Computed values

## LaLuAl₂O₆ (P3̄m1), (112̄0) plane strained biaxially by +1.5%
HSE06@PBE results
calculated smallest direct gap: 5.428 eV

## Ga2SeS (P-6m2), -0.5% biaxial strain in the (0001) plane
PBE+D3(BJ) results
lattice constant a: 3.663 Å
lattice constant c: 15.66 Å
density: 4.571 g/cm³
mean distance to the nearest neighbour: 2.402 Å
shortest distance from S to its first shell of neighbours: 2.363 Å
longest distance from S to its first shell of neighbours: 2.363 Å

## spinel zinc chromite, (001) plane strained biaxially by +2.4%
MACE-MPA-0 (machine-learned potential) results
remark: not the ground state; without LO-TO splitting
top optical phonon: 589 cm-1
experimental value: unstrained ZnCr2O4 (cubic spinel, Fd-3m): highest zone-centre phonon 692 cm⁻¹ (single crystal, Raman scattering)

## CaSrNb₂O₆ (Pmm2)
PBE results
volume: 13.3 Å³/atom